DFT results

- BiSeI (space group Pmmn): r²SCAN+rVV10 calculated E<sub>P</sub> at the smallest direct gap 2.73 eV, calculated absorption onset relative to the band gap 0.02 eV
- RhSr<sub>2</sub>LiH<sub>6</sub> (space group Fm-3m): DFT-r2SCAN mean atomic volume 11.3 A^3/atom
- SrI2 (space group Pnma): DFT-HSE06 calculated E<sub>gap</sub> 4.70 eV
- ScAlP<sub>2</sub>O<sub>8</sub> (space group I-4m2): DFT-r2SCAN density 3.73 g/cc, energy above the convex hull of competing phases 158 meV/atom, energy of cohesion 5.95 eV/atom
- AlPdMg (space group Cmcm): DFT-r2SCAN net spin moment 0.00 μ_B/atom
- KCa2YO4 (space group Cmmm): r²SCAN+rVV10 density 3.85 g/cc, energy of cohesion 5.77 eV/atom
- C<sub>2</sub>ON<sub>2</sub> (space group Cmc2<sub>1</sub>): DFT-HSE06 calculated E<sub>gap</sub> 3.83 eV
- Sr2CaF6 (space group Immm): DFT-r2SCAN net spin moment 0.00 μ_B/atom
- MgAl2Te4 (space group I-4): r²SCAN+rVV10 formation energy -0.69 eV/atom
- Ga<sub>10</sub>Co (space group P4/mmm): DFT-r2SCAN spin polarization of the current (negative for minority spin) 0.0 %, minimum plasma energy ħω_p over all directions 5.23 eV, largest plasma energy ħω_p along any direction 7.91 eV, ρλ product 9.6 10⁻¹⁶ Ω m², bulk resistivity × electron MFP along the best axis 8.2 10⁻¹⁶ Ω m², resistivity scaling figure of merit ρ<sub>0</sub> × λ (worst axis) 15.1 10⁻¹⁶ Ω m²
- zircon-type YAsO<sub>4</sub> (space group I4<sub>1</sub>/amd): DFT-r2SCAN mean atomic volume 13.1 A^3/atom [lab value: volume 12.40 Å³/atom (diffraction)]
- HgSr<sub>2</sub>Ba<sub>2</sub> (space group I4/mmm), wavelength: 555, thickness: 10: PBEsol, from the optical spectrum free-carrier plasma frequency ω<sub>p</sub> 2.40 eV
- LuSiB3O8 (space group Pna21): DFT-r2SCAN density 4.99 g/cc, energy above the convex hull of competing phases 22 meV/atom, energy of cohesion 6.82 eV/atom
- Cr<sub>2</sub>YNaO<sub>8</sub> (space group I-4m2): r²SCAN, with polar phonons by Feynman's polaron m<sub>p</sub>* (large electron polaron) 2.328 m₀
- PbCdNa<sub>2</sub> (space group F-43m): DFT-PBE mean atomic volume 26.4 A^3/atom [lab value: volume 25.22 Å³/atom (diffraction)]
- PbTh<sub>2</sub> (space group I4/mcm): DFT-r2SCAN α²F-weighted log-average phonon energy from r2SCAN 8.7 meV, electron–phonon coupling constant times mean square phonon energy 28 meV²